Computed values

| compound | space group | case | functional | result | expt. |
|---|---|---|---|---|---|
| MgH₂CdO₂Cl₂ | P3m1, No. 156 | - | HSE | calculated bandgap energy 4.52 eV | - |
| Hf₃ZrTa₂N₆ | C2, No. 5 | - | r²SCAN | volume 11.3 Å3/atom | - |
| CeFe₂P₂ | I4/mmm, No. 139 | - | optB86b-vdW | calculated bandgap energy 0.00 eV | - |
| CuAgB₂S₂Se₂ | C2, No. 5 | +1.6% biaxial strain in the (010) plane, other dimensions held | r²SCAN | avg. NN distance r_NN 2.123 Å; shortest center-to-vertex distance in the B coordination polyhedron 1.949 Å; longest B bond length in the first coordination shell 2.132 Å | - |
| Zn₂Cd₂SeS₃ | P1, No. 1 | - | HSE | calculated minimum direct band gap 2.188 eV | - |
| MoSiGe | P3₂12, No. 153 | - | PBEsol+DMFT | maximum PM-phase persistent d-shell moment 0.062 Bohr magnetons; largest instantaneous d-electron local moment 1.699 Bohr magnetons | - |
| Cd₂Zn₂STe₃ | P3m1, No. 156 | - | HSE | density 5.379 g/cm^3; avg. NN distance r_NN 2.646 Å; a-axis lattice constant 4.360 Å; lattice parameter c 14.45 Å; ⟨d_NN⟩ (Zn site, 4-fold coordination) 2.632 Å | - |
| Pb₃Ge₂Si | P3m1, No. 156 | - | PET-OMat-S (machine-learned potential) | formation energy per atom 0.32 eV per atom | - |
| alpha-PtO₂ | P6₃mc, No. 186 | +2% biaxial strain in the (0001) plane | r²SCAN+D3(BJ) | calculated bandgap energy 1.33 eV | PtO2 (P-3m1): band gap = 1.8 eV (nanostructure, quoted from Jin et al.) |
| ordered W₁.₅Mo₃.₅Ta | Immm, No. 71 | - | PET-OMAD-S (machine-learned potential) | v_t (polycrystal) 2.636 km/s; Debye temperature (elastic) 351.3 K | - |
| BiInSb₂Te₆ | Imm2, No. 44 | - | PET-OMAD-S (machine-learned potential) | formation energy per atom -0.11 eV per atom | - |
| ordered Al₀.₅Ga₀.₅Se | Cm, No. 8 | - | r²SCAN+D3(BJ) | volume 25.0 Å3/atom | - |